Simulation summary

compound; space group; case; functional; remark; result; measured
Gd2Mo2O7; Fd-3m; +1% uniaxial deformation along [001]; PET-OMat-S (machine-learned potential); -; mean atomic volume 13.1 Å3/atom; -
RbNaLi2Cl6; Pmm2; -; MACE-MPA-0+D3(BJ) (machine-learned potential); doubtful: it relaxed to a cell whose proportions differ from the given one's by over 8%; mean atomic volume 23.6 Å3/atom; -
wurtzite indium phosphide; -; -; DFT-PBE; -; mean atomic volume 26.4 Å3/atom; InP (F-43m): volume = 25.27 Å³/atom (diffraction)
CaTi4O8; R-3m; -; DFT-PBEsol; -; E_f -3.09 eV/atom; -